ZnSiN$_2$ (No. 156), (0001)-plane biaxial strain: +1.5% by PBEsol => calculated E$_g$ (direct) 0.639 eV
ordered RuGe$_{0.75}$Si$_{0.25}$ (No. 146), (11$\bar{2}$0)-plane biaxial strain: -2% by HSE06 (remark: doubtful: the step to a band edge, which was taken from another method's bands, may not hold here) => calculated electronic band gap 0.47 eV
WSSe, ultrathin sheet, uniaxial Δa/a$_0$ = -0.75%, with a the shortest lattice vector by WC (remark: doubtful) => conduction band minimum below the vacuum level 3.18 eV
V$_5$B$_2$Si T2 phase, -1% uniaxial deformation along [110] by r²SCAN => mean atomic volume 11.0 Å³ per atom; vs observed: unstrained V5B2Si (I4/mcm): volume = 11.38 Å³/atom (diffraction)
SrZnVO4 (I4mm) by PET-OMat-S (machine-learned potential) => mean atomic volume 13.0 Å³ per atom
Eu$_7$Co$_4$InGa$_{12}$ (No. 83) by PBE+U => unit-cell parameter a 10.84 Å, lattice parameter c 4.495 Å
Ta2ZnSn (Pmmm) by RPBE => electronic DOS in a window of about ±0.2 eV centered on the Fermi energy 0.519 states/eV per atom
SnWO$_5$ (No. 25), at p = 8 GPa by r²SCAN => calculated E$_g$ (direct) 0.829 eV
BaSnS$_2$ (No. 166) by LDA (remark: doubtful) => harmonic average of the effective mass of holes over crystal directions 0.518 mₑ
K$_2$ReBr$_6$ (No. 225), cell parameters taken from K$_2$ReCl$_6$ by PET-OMat-S (machine-learned potential) => bulk modulus K 32 GPa
SnSi$_2$O$_6$ (No. 5) by HSE06@PBE => calculated electronic band gap 5.10 eV
SrCeO$_3$ (No. 156), (0001)-plane biaxial strain: -1% by PBEsol+U (remark: doubtful) => conduction-band effective mass 6.86 mₑ
GeF$_2$ (No. 62), (010)-plane biaxial strain: +3% by PBE+D3(BJ) => strain energy 0.769 meV atom⁻¹, mean in-plane normal stress in the tension-positive convention 0.692 GPa
TaGe$_2$Sb (No. 160) by MACE-MPA-0 (machine-learned potential) (remark: doubtful: it relaxed to a cell whose proportions differ from the given one's by over 8%) => second-order elastic constant C$_{44}$ 7.72 GPa
Sn$_3$BrI$_5$ (No. 156), cell parameters taken from Ge$_3$BrI$_5$ by rVV10 => bulk modulus K 34 GPa
ordered W$_{0.5}$Mo$_{0.5}$Se$_2$ (No. 187), (0001)-plane biaxial strain: -1% by GLLB-SC => harmonic average of the effective mass of holes over crystal directions 1.007 mₑ
TiNbS4 (Cmmm) by MACE-MPA-0 (machine-learned potential) (remark: without LO-TO splitting) => highest-frequency Γ mode without LO–TO splitting 361 cm-1
NbTi$_2$W$_3$N$_6$ (No. 156) by PET-OMAD-S (machine-learned potential) => formation energy from the elements -0.98 eV atom⁻¹
KNaCoF$_4$ (No. 42) by r²SCAN (remark: doubtful: the cell isn't fully relaxed) => largest atomic spin magnetic moment 2.689 Bohr magnetons
TaCr$_2$ (No. 194), (11$\bar{2}$0)-plane biaxial strain: +1.2% by PBE => unit-cell parameter a 4.920 Å, lattice parameter c 8.140 Å, calculated density 11.22 g cm⁻³, average nearest-neighbor distance 2.556 Å, shortest Ta–neighbor distance in the first coordination shell 2.847 Å, distance from tantalum to the furthest atom in its first coordination sphere 3.089 Å; vs observed: unstrained TaCr2 (C14, P63/mmc): density = 11.2 g/cm³; unstrained TaCr2 (C14, P63/mmc): a = 4.925, c = 8.062 Å
RuCoNiSi$_6$ (No. 107), at p = 4.5 GPa by optB86b-vdW => electronic DOS in a window of about ±0.2 eV centered on the Fermi energy 0.354 states/eV per atom
Ag$_2$CuSn (No. 11), (010)-plane biaxial strain: -2.25% by r²SCAN => electronic DOS in a window of about ±0.2 eV centered on the Fermi energy 0.244 states/eV per atom, strain energy 7.036 meV atom⁻¹, mean in-plane normal stress in the tension-positive convention -2.804 GPa
TiNbI6 (#225), at 1 GPa by LDA => magnetic moment 0.00 μ_B/atom
Co$_3$NiSi$_8$ (No. 65), at p = 4 GPa by SCAN => electronic DOS in a window of about ±0.4 eV centered on the Fermi energy 0.256 states/eV per atom
CdTe, (110)-plane biaxial strain: +0.5% by PBEsol => calculated electronic band gap 0.60 eV; vs observed: unstrained CdTe (sphalerite, F-43m): band gap = 1.5 eV (at Γ)
Bi$_2$Ga$_2$Al$_2$Se$_9$ (No. 55) by PBEsol => formation energy from the elements -0.45 eV atom⁻¹
B2 LuAu (Pm-3m) by PBE => unit-cell parameter a 3.537 Å, calculated density 13.96 g cm⁻³, average nearest-neighbor distance 3.063 Å; vs observed: a = 3.495 Å (diffraction)
ZrSi2-type HfGe$_2$, (001)-plane biaxial strain: +1% by PET-OMAD-S (machine-learned potential) => mean atomic volume 17.6 Å³ per atom; vs observed: unstrained HfGe2 (Cmcm): volume = 18.03 Å³/atom (diffraction)
MoTe4Br, sheet, +2% uniaxial strain in its plane, at right angles to a shortest lattice vector by SevenNet-0 (machine-learned potential) => lowest optical phonon frequency at Γ (imaginary shown as negative) 25.06 cm-1
KFeHfF$_7$ (No. 63) by PBE+U => magnetic moment 0.40 μ_B/atom
TaSSe (No. 187), cell parameters taken from MoSSe by PBE+D3(BJ) => average nearest-neighbor distance 2.504 Å, mean bond length between the Ta site and its 6 nearest neighbours 2.504 Å
zinc-blende Si$_{0.5}$Ge$_{0.5}$ (No. 216) by GFN1-xTB (tight binding) => bulk modulus K 76 GPa